YGe5 (Cmcm, no. 63) was studied in r2SCAN, where its bulk elastic modulus equals 74 GPa.
CoSc3Sb2 (Pnma, no. 62) was studied in r2SCAN, where its shear modulus G equals 41 GPa and its Young's modulus E equals 104 GPa.
Within r2SCAN, the (10-14) surface of PrMg2Ni9 (R-3m) is found to have a vacuum work function of 3.92 eV.
Within r2SCAN, the (111) Zr2La2O7 surface (Fd-3m, no. 227) is found to have a surface energy of 1.11 J/m^2.
In experiments on In2Te3 (F-43m), the smallest direct gap is 1.14 eV (298 K). In experiments on In2Te3 (defect zincblende, F-43m), the band gap is 1.12 eV. In2Te3 (Cc, no. 9) was studied in HSE06, where its calculated direct band gap equals 1.30 eV and its bandgap calculated with spin–orbit coupling (SOC) equals 1.09 eV.
Within r2SCAN+rVV10, CuBiSe (Pnma, no. 62) is found to have a bulk elastic modulus of 52 GPa.
Within r2SCAN, NaZr3N4 (Pm-3m) is found to have a formation energy per atom of -1.57 eV atom⁻¹.
ScBiS3 (R3c, no. 161) (start: r²SCAN) was studied in G₀W₀@r2SCAN, where its minimum direct band gap E_g (G0W0 on r2SCAN) equals 2.67 eV and its r2SCAN-based G0W0 direct–fundamental gap difference equals 0.02 eV.
the (11-26) Cd3PdRb surface (R-3m, no. 166) was studied in r2SCAN+rVV10, where its surface energy equals 0.64 J/m^2.
Sc2TeSe2 (Immm, no. 71) was studied in HSE06 with spin-orbit coupling where it matters, at 300 K, where its density of states effective mass of holes calculated with the HSE06 hybrid functional equals 0.30 m0.
BaV2O6 (C222) was studied in r2SCAN+rVV10, where its calculated E_gap equals 3.11 eV.
Interstitial Cl in Sr8Al7 (P213) was studied in r2SCAN, where its single-atom chlorine binding energy in the host equals 4.05 eV, its partial atomic volume of a single added Cl atom equals 7.0 Å3 and its change in the cell's net magnetic moment due to a single chlorine interstitial equals -0.86 μB.
SnSb2Te4 (R-3m, no. 166) was studied in r2SCAN+rVV10, where its energy cost of exfoliation per unit area (ΔE_exf) equals 19.8 meV/Å² and its exfoliation energy excluding the vdW contribution equals 4.7 meV/Å².
AlGeP (P3m1) was studied in r2SCAN+rVV10, where its bulk elastic modulus equals 85 GPa.
Pd5Rh (P4/mmm, no. 123) was studied in r2SCAN+rVV10, where its elongation of the Wulff shape equals 1, its equilibrium morphology flatness equals 1.03, its area-averaged γ of the equilibrium crystal shape (ECS) equals 2.07 J/m^2, its formation energy of a 5 nm nanoparticle equals 0.264 eV atom⁻¹ and its equilibrium morphology sphericity equals 0.94.
Within r2SCAN+rVV10, the (103) Ni2LuGe2 surface (I4/mmm, no. 139) (spin-paired calculation) is found to have a surface energy of 1.43 J/m^2.
Within r2SCAN, Cu3Pt2Sm (P6/mmm, no. 191) is found to have a shear modulus G of 60 GPa and a Young's modulus E of 160 GPa.
Zn5Te4Se (P3m1) was studied in r2SCAN+rVV10, where its bulk elastic modulus equals 54 GPa.
Within r2SCAN, Co8VY3 (R3m, no. 160) is found to have a formation energy per atom of -0.06 eV atom⁻¹.
Ni5Fe2 (C2/c, no. 15) was studied in r2SCAN, where its formation energy per atom equals -0.05 eV atom⁻¹.
Within optB86b-vdW, In2SeS (P3m1) is found to have a net magnetization of 0.00 Bohr magnetons per atom.
The (121) surface of Lu3Ag4Sn4 (Immm) was studied in the study of adsorption in BEEF-vdW (on RPBE's structures), where its BEEF-vdW ensemble uncertainty in the O adsorption energy equals 0.44 eV, its BEEF-vdW ensemble spread in ΔE_ads(OOH) equals 0.38 eV and its BEEF-vdW error estimate for the adsorption energy of O relative to that of OOH equals 0.26 eV.
Experimentally, Pb9As4S15 (R3m) has a band gap of 1.6 eV (gratonite). gratonite (Pb9As4S15) was studied in HSE06, where its calculated direct band gap equals 2.28 eV.
GaTcSc4 (F-43m, no. 216) was studied in r2SCAN, where its density equals 4.72 g/cc, its E_compound − E_competing phases equals 50 meV atom⁻¹, its energy of cohesion equals 4.53 eV atom⁻¹ and its Fermi-level density of states equals 0.70 per eV per atom.
Measurements on AgCNO (Cmcm) find a density of 4.107 g/cm³ (orthorhombic, single crystal, X-ray density, X-ray diffraction). Within r2SCAN+rVV10, AgCNO (Cmcm, no. 63) is found to have a density of 4.35 g/cc, an E_compound − E_competing phases of 899 meV atom⁻¹ and an energy of cohesion of 4.25 eV atom⁻¹.
As measured, AlCuSe2 (I-42d) has a band gap of 2.67 eV (chalcopyrite). chalcopyrite AlCuSe2 was studied in DD-r2SCANH with spin-orbit coupling, where its calculated E_gap equals 2.49 eV.
When GaCsS3 (P21/c) is measured, the optical gap is 2.78 eV (at an unstated temperature, by diffuse reflectance spectroscopy, on a powder). GaCsS3 (P21/c, no. 14) was studied in r2SCAN, where its calculated E_gap equals 2.88 eV.
Within r2SCAN, the (110) Pd9Ba2Sb3 surface (C2/c, no. 15) is found to have a vacuum work function of 3.27 eV.
Within an optimally tuned hybrid, TbNaP2S6 (P-1, no. 2) (remark: 4f levels left out) is found to have a calculated E_gap of 4.18 eV.
the (10-13) Ca2BaO3 surface (P-3m1, no. 164) was studied in r2SCAN, where its surface energy equals 0.65 J/m^2.
Within r2SCAN, Pt8Ca2P (P-6m2, no. 187) is found to have a net magnetization of 0.00 Bohr magnetons per atom.
the (100) CaTe surface (Pm-3m, no. 221) was studied in r2SCAN+rVV10, where its surface energy equals 0.31 J/m^2.